Computed values

MoZrVS6 (P3m1)
functional: rev-vdW-DF2
electronic density of states near the Fermi level (within about 0.2 eV): 0.362 states/eV per atom
near-EF spin polarization: 26.40 %
largest atomic spin magnetic moment: 1.016 μ_B

monoclinic ScZrFeGe2 (C2/m)
functional: PBEsol
electronic density of states near the Fermi level (within about 0.2 eV): 0.717 states/eV per atom
G_VRH: 78.59 GPa
Young's modulus (Voigt–Reuss–Hill average): 198.4 GPa
polycrystalline Poisson's ratio ν (Hill average): 0.263
longitudinal wave velocity of the polycrystalline aggregate: 5.987 km/s
polycrystalline transverse sound velocity: 3.397 km/s

tetragonal VW5Sn2 (P-4m2)
functional: TM
electronic density of states near the Fermi level (within about 0.2 eV): 0.551 states/eV per atom

tetragonal Fe2AuCo2NiGa2 (P-4m2)
functional: r2SCAN
remark: doubtful: it relaxed to a cell whose proportions differ from the given one's by over 8%; without LO-TO splitting
top zone-centre optical mode: 264 cm^-1

stannite-type Cu2ZnGeTe4, shear strain of +3.38% between the [001] and [100] directions
functional: HSE06
calculated lowest direct band-gap energy E_dir: 0.415 eV

Ba6Zn2GaIn3 (Immm)
functional: PET-OMat-S (machine-learned potential)
remark: without LO-TO splitting
top zone-centre optical mode: 88 cm^-1

orthorhombic ScPtAuCu (Pmmm)
functional: MS1
average volume per atom: 16 A^3/atom

tetragonal Nb3MoRu2 (P4/mmm), +1.5% [001] uniaxial strain
functional: revTPSS
strain-induced change in total energy: 2.908 meV per atom
tension-positive uniaxial stress: 4.103 GPa

monoclinic In5Ga3N8 (C2/m)
functional: optPBE-vdW
calculated lowest direct band-gap energy E_dir: 0.181 eV

Co3Pt2 (P-3m1), on the lattice of Co3Ni2
functional: PBEsol
magnetic moment per atom: 0.9 μ_B/atom

WIr2Co (Cmcm)
functional: PBEsol+DMFT
largest paramagnetic-state d-shell local moment at long times: 0.274 μ_B
highest instantaneous on-site magnetic moment of the d electrons: 1.490 μ_B
quasiparticle mass enhancement: 1.238

orthorhombic TiRhP (Pnma)
functional: HSEsol
calculated E_gap: 0.0 eV

hexagonal zinc telluride (P6_422), (11-20) plane strained biaxially by -1.2%
functional: r2SCAN
average volume per atom: 25 A^3/atom
measured: unstrained ZnTe (F-43m): volume 28.22 Å³/atom (diffraction)

Hf4AuCdC2 (P-6m2)
functional: PBEsol
average volume per atom: 17 A^3/atom

tetragonal RbCdCl2Br (P4/mmm)
functional: r2SCAN0
calculated lowest direct band-gap energy E_dir: 4.473 eV

cubic CdRhTe (F-43m)
functional: SOGGA
electronic density of states near the Fermi level (within about 0.2 eV): 0.541 states/eV per atom
average vF: 5.723 10⁵ m/s
G_VRH: 21.44 GPa
Young's modulus (Voigt–Reuss–Hill average): 60.55 GPa
C11: 151.4 GPa
C12: 95.83 GPa

tetragonal Ba2NiAs2 (I4/mmm)
functional: mTASK
largest atomic spin magnetic moment: 1.232 μ_B

rhombohedral La2PbI2 (R-3m)
functional: rev-vdW-DF2
remark: doubtful: the gap is so narrow that the bands may be inverted
harmonic average of the effective mass of holes over crystal directions: 0.616 m₀

monoclinic ZrMo2S8 (C2/m)
functional: r2SCAN+D3(BJ)
mean radius of the first coordination shell around the sulfur site: 2.219 Å

trigonal Hf2SnS5Se (P3m1), ε_biax = +3% in the (0001) plane, all other strains zero
functional: r2SCANh
calculated lowest direct band-gap energy E_dir: 2.323 eV

rhombohedral Cr2Hf2C3 (R3m), (10-10) plane strained biaxially by +2%
functional: PBEsol
remark: doubtful: the average over energy may be far from the value at the Fermi level itself, and can even change the other way
electronic density of states near the Fermi level (within about 0.2 eV): 0.326 states/eV per atom

tetragonal Mn2CoInN (P4/mmm), (001) plane strained biaxially by -1%
functional: PBEsol
electronic density of states near the Fermi level (within about 0.2 eV): 0.877 states/eV per atom
near-EF spin polarization: -19.89 %
largest atomic spin magnetic moment: 1.548 μ_B
strain-induced change in total energy: 3.276 meV per atom
mean in-plane stress (negative in compression): -4.765 GPa

orthorhombic Mg5Zn (Amm2), (100) plane strained biaxially by +2%
functional: HISS
electronic density of states near the Fermi level (within about 0.2 eV): 0.305 states/eV per atom
strain-induced change in total energy: 4.615 meV per atom
mean in-plane stress (negative in compression): 1.617 GPa

Sc4MnPd2Zn (R-3m)
functional: PBEsol
wavenumber of the lowest-lying optical phonon at the Brillouin zone centre (negative if imaginary): 90.98 cm^-1

rhombohedral TaWCo9Cu (R3m)
functional: PBEsol
polycrystalline transverse sound velocity: 3.058 km/s
Debye temperature from elastic wave velocities: 454.6 K

trigonal Ga2AlAs2Sb (P3m1)
functional: GAM
C44: 28.37 GPa
polycrystalline Poisson's ratio ν (Hill average): 0.218
theoretical Vickers hardness (Hv, empirical model): 5.017 GPa
longitudinal wave velocity of the polycrystalline aggregate: 4.514 km/s
polycrystalline transverse sound velocity: 2.711 km/s
Debye temperature from elastic wave velocities: 298.2 K

AuIn3P2Te2 (P-4m2)
functional: SevenNet-l3i5 (machine-learned potential)
remark: without LO-TO splitting
top zone-centre optical mode: 309 cm^-1

trigonal Mn6CN2 (P-31m)
functional: LDA
remark: doubtful: it relaxed to a cell whose proportions differ from the given one's by over 8%
C33: 585.5 GPa
C44: 183.3 GPa
largest atomic spin magnetic moment: 0.000 μ_B
polycrystalline Poisson's ratio ν (Hill average): 0.303
longitudinal wave velocity of the polycrystalline aggregate: 8.563 km/s
polycrystalline transverse sound velocity: 4.553 km/s

rhombohedral Al7PAs4Sb2 (R3m)
functional: LDA
average volume per atom: 24 A^3/atom

tetragonal sodium bismuth sulfide (I4_1/amd), +0.5% [110] uniaxial strain
functional: PBEsol
a: 5.630 Å
cell length c: 11.61 Å
mass per unit volume: 5.343 g/cm³
average nearest-neighbor distance: 2.801 Å
distance from sulfur to the closest atom in its first coordination shell: 2.796 Å
longest S–X distance (X = first-shell neighbor): 3.010 Å

Sr2Cu2MgO2Se2 (I4/mmm)
functional: HSE06
remark: doubtful: it includes the strain energy of another functional's geometry
E_f: -1.8 eV per atom

hexagonal HoFe3Cu2 (P6/mmm)
functional: HSE06
magnetic moment per atom: 2.1 μ_B/atom